DFT results

tetragonal ScGaAl$_2$N$_4$ in P$\bar{4}$2m, no. 111 by r²SCAN → calculated direct band gap 3.945 eV
rhombohedral Ga$_4$AlIn$_3$As$_8$ in R3m, no. 160 by HSE → calculated direct band gap 1.015 eV
tetragonal PbZnO$_2$ in P4mm, no. 99, 6 GPa by HSE06@PBE → calculated direct band gap 2.896 eV
w-boron nitride, -2% equibiaxial strain in (11$\bar{2}$0) by GW (G0W0@LDA) → calculated direct band gap 10.33 eV [lab value: BN (hexagonal (layered), P63/mmc): smallest direct gap 6.42 eV (film, 300 K, photocurrent excitation spectroscopy)]
CdF2 in P42/mnm, -1.2% biaxial strain in the (001) plane by PBE0@PBE → calculated direct band gap 5.655 eV [lab value: unstrained CdF2 (Fm-3m): smallest direct gap 8.7 eV]
InAl2P2As in P3m1 by LDA → calculated direct band gap 1.095 eV
tetragonal HfZrO$_4$ (HZO) in P$\bar{4}$m2, no. 115, uniaxial strain ∥ [110]: +1.6% by GGA-PBE → calculated direct band gap 4.340 eV
rhombohedral CsPbCl$_3$ (cesium lead chloride) in R3m, no. 160 by RPBE → calculated direct band gap 1.921 eV